Computed values

NbMo2ReS8, nanosheet, biaxially strained in plane by +3% by HSE06 => ionization potential 5.90 eV
Pb3HgS4 [R-3m] by PBE (remark: doubtful) => electron effective mass 0.27 m_e
Li3AsO4 [Pmn21], +1.2% uniaxial strain along [001] by PBEsol => longest distance from As to its first shell of neighbours 1.725 Å, mean transverse strain -0.259 %
SiGe [Imm2], -0.75% biaxial strain in the (100) plane by PBE => computed band gap 0.45 eV [measured: Si0.5Ge0.5 (alloy, amorphous): optical gap = 1.45 eV (film, hydrogenated a-Si,Ge:H, about 50 at.% Ge, glow discharge, Tauc plot)]
TaMoS2Se2 [P3m1, No. 156] by PBE+D3(BJ) => density 7.162 g/cm³, mean distance to the nearest neighbour 2.477 Å, lattice constant a 3.290 Å, lattice constant c 12.34 Å, mean distance from the Ta site to its 6 nearest neighbours 2.516 Å
Mg2SnSiN4 [I-4, No. 82], +0.8% uniaxial deformation along [001] by HSE06@PBE => computed band gap 3.21 eV
InGaSb2 [P3m1], -2% uniaxial strain along [11-20] by PBE => computed band gap 0.00 eV [measured: unstrained Ga0.5In0.5Sb (alloy, F-43m): band gap = 0.34 eV]
NiAs-type NiTe, ε_biax = -0.5% in the (0001) plane by r2SCAN => density of states within about 0.2 eV of the Fermi level 0.600 states/eV per atom, mean Fermi velocity 4.880 10⁵ m/s, energy relative to the unstrained cell 0.551 meV/atom, mean in-plane stress, positive in tension -0.967 GPa
α-LiBO2, -1.5% uniaxial deformation along [001] by SevenNet-l3i5 (machine-learned potential) (remark: doubtful: it relaxed to a cell whose proportions differ from the given one's by over 8%) => volume 9.9 Å³/atom [measured: unstrained LiBO2 (P21/c): volume = 9.26 Å³/atom (diffraction)]
WTeO6 [P4mm, No. 99] by PET-OMAD-S (machine-learned potential) => lowest optical phonon at the zone centre (negative if imaginary) -146.3 cm⁻¹
In2AlAs3 [P3m1, No. 156], -2.4% uniaxial deformation along [11-20] by PBEsol => energy relative to the unstrained cell 4.224 meV/atom, uniaxial stress, positive in tension -2.074 GPa
Sn2S3Se [P3m1, No. 156], ε_biax = -3% in the (11-20) plane by GLLB-SC => computed smallest direct gap 1.486 eV
Bi2FeAlO6 [R3, No. 146], +3% uniaxial deformation along [0001] by PBE0 => computed band gap 3.94 eV
RuNiGeSi [P4mm, No. 99] by PBEsol (remark: without LO-TO splitting) => highest zone-center phonon 364 cm-1
AlLuO3 [P-3m1] by SevenNet-0 (machine-learned potential) => volume 10.7 Å³/atom
Ge2InSbTe5 [P-3m1, No. 164] by r2SCAN (remark: doubtful: it includes the strain energy of another functional's geometry) => formation energy -0.14 eV/atom
Ta2S5 [Cmmm, No. 65] by r2SCAN => volume 25.0 Å³/atom
ScAlIn2N4 [P2/m], -1% biaxial strain in the (001) plane by PBE => lowest optical phonon at the zone centre (negative if imaginary) 118.4 cm⁻¹, mean electronic relative permittivity 8.740
InGaAl2N4 [P-42m, No. 111], ε_biax = +4.5% in the (100) plane by LDA => electron effective mass 0.20 m_e
InAlAsSb [R3m], +2.25% shear strain between [0001] and [11-20] by revPBE (remark: doubtful) => density of states within about 0.2 eV of the Fermi level 0.026 states/eV per atom
Au [Fm-3m, No. 225] by RPBE+D3 => computed band gap 0.00 eV [measured: band gap = 0 eV (a metal, no gap)]
Zr2Ag [I4/mmm, No. 139], pressurized to 1.5 GPa by MEAM (force field) => volume 20.9 Å³/atom [measured: Zr2Ag (I4/mmm) at ambient pressure: volume = 21.08 Å³/atom (diffraction)]
HfSi2N4 [Cc, No. 9], -2.4% uniaxial deformation along [100] by PBE => computed band gap 1.92 eV
Li2InSb [P4/mmm, No. 123] by revPBE => density of states within about 0.2 eV of the Fermi level 0.284 states/eV per atom, mean Fermi velocity 10.34 10⁵ m/s
rock-salt TiC [Fm-3m] by rSCAN => formation energy -1.03 eV/atom [measured: formation enthalpy = -44.1 kcal/mol (298 K)]
beta-Mg3As2, ε_biax = +2% in the (10-10) plane by PET-MAD-S 1.6+D3(BJ) (machine-learned potential) => volume 21.2 Å³/atom [measured: unstrained Mg3As2 (Pn-3m): volume = 22.70 Å³/atom (diffraction)]
GaSe, sheet, -2% biaxial strain in its plane by HSE06@PBE => computed band gap 3.27 eV
CdHgSTe [P3m1], +1% uniaxial strain along [0001] by SevenNet-0+D3(BJ) (machine-learned potential) => volume 30.3 Å³/atom
CuAl4 [C2/m, No. 12], pressurized to 10 GPa by MACE-MPA-0 (machine-learned potential) => volume 14.1 Å³/atom
TiTaO4 [Cmmm, No. 65] by PBEsol => magnetic moment 0.10 μB/atom
HfSiTe [P4/nmm, No. 129] by PBE+D3(BJ) (remark: doubtful) => density of states at the Fermi level 0.102 states/eV per atom
Mg2H2SiO5 [Imm2] by PBEsol => electron effective mass 0.46 m_e